DFT results

formula & space group & system & theory & remark & result & experimental value \\
\hline
BeThN2 & Cmcm & - & r2SCAN & - & formation energy -1.6 eV per atom & - \\
CsSiAsTe & P-1 & - & r2SCAN & - & shear modulus 7 GPa; Young's modulus 17 GPa & - \\
ordered CuIn0.5Ga0.5TeSe & C2 & - & r2SCAN+rVV10 & - & density 5.89 g/cm³; energy above competing phases 34 meV/atom; cohesive energy 3.46 eV/atom & - \\
NaTa7Nb2C9 & P1 & - & r2SCAN & - & formation energy -0.5 eV per atom & - \\
SmAl4C3N & P21/m & - & r2SCAN & - & formation energy -0.6 eV per atom & - \\
Ca3Ni3Au2 & R-3m & (01-12) surface, no spin & r2SCAN & - & surface energy 1.0 J/m² & - \\
ZrNbC2(1 0 0) slab & I41/amd & - & r2SCAN & - & work function 3.3 eV & - \\
KBiZn2Se4 & P-3m1 & - & HSE06 & - & net magnetic moment 0.0 μB per atom & - \\
NdCuO3 & C2/m & - & r2SCAN & - & bulk modulus 132 GPa & - \\
Pd2GaSb & P21/c & - & r2SCAN & - & shear modulus 37 GPa; Young's modulus 100 GPa & - \\
Sc2VO5 & Cmc21 & - & r2SCAN+rVV10 & - & volume 12 Å³ per atom & Sc2VO5 (I-4): volume = 11.08 Å³/atom (296 K, diffraction) \\
Sr2NiF6 & P-3 & - & r2SCAN+U+rVV10 & the magnetic order is undecided & net magnetic moment 0.2 μB per atom & - \\
As9S7 & P1 & - & r2SCAN+rVV10 & - & calculated band gap 1.7 eV & - \\
Sc3Mg2Zr2Nb4Al9 & R3m & - & r2SCAN & - & largest atomic moment 0.28 μB; magnetisation 0.04 T; size of the spin polarisation at Fermi level 12 %; lead of parallel spins over the best other order 13 meV per magnetic atom & - \\
RbSbS3 & Pca21 & neutral Sb vacancy & r2SCAN+rVV10 & - & change of the net moment by a vacancy 1 μB & - \\
HgAl2S3 & P-3m1 & - & r2SCAN & with spin-orbit coupling & energy above competing phases 45 meV/atom & - \\
ZrPb2 & P6222 & - & HSE06 & - & volume 25 Å³ per atom & - \\
Sc4Pt12B & Im-3m & neutral Sc vacancy & r2SCAN & - & change of the net moment by a vacancy 0.00 μB & - \\
Hf4TlGaPbN2(0 1 0) slab & Pmn21 & - & r2SCAN & on (010), next to Tl & barrier to splitting gaseous H2O in r2SCAN 1.02 eV; barrier to splitting adsorbed H2O in r2SCAN 1.25 eV; transition-state energy for splitting H2O in r2SCAN 1.02 eV; energy of H2O's fragments side by side in r2SCAN 0.65 eV & - \\
Sr16Bi8AuSc7O48 & P-1 & - & r2SCANh & - & calculated band gap with spin-orbit coupling 1.41 eV; density 6.57 g/cm³; energy above competing phases 24 meV/atom & - \\
Cu2O & Aem2 & - & r2SCAN+U & - & net magnetic moment 0.0 μB per atom & - \\
Sc5Ir3 & P4/ncc & - & r2SCAN & - & shear modulus 30 GPa; Young's modulus 83 GPa & - \\
Ga2PBr3 & I-42d & - & HSE06 & - & calculated band gap 3.1 eV & - \\
Na2Sr4Zn5Si5 & R3m & - & r2SCAN+rVV10 & - & bulk modulus 44 GPa & - \\
LiNb2S4(1 0 3) slab & C2/m & - & r2SCAN+rVV10 & - & surface energy 0.4 J/m² & - \\
CoOsSiP7 & Pc & - & r2SCAN & - & net magnetic moment 0.0 μB per atom & - \\
Ta8Nb3Ge3C6As3 & C2/m & - & r2SCAN & - & volume 14 Å³ per atom & - \\
LaNiZn & Pnma & - & r2SCAN & - & formation energy -0.4 eV per atom & - \\
Ni7O8 & Cmmm & - & HSE06 & - & formation energy -1.4 eV per atom & - \\
Co3Ir & P-1 & - & r2SCAN & - & formation energy 0.0 eV per atom & - \\
Ti2W3N6 & P63/mcm & - & r2SCAN & - & net magnetic moment 0.0 μB per atom & - \\
Zr2VAl3 & R-3m & - & r2SCAN & - & volume 18 Å³ per atom & - \\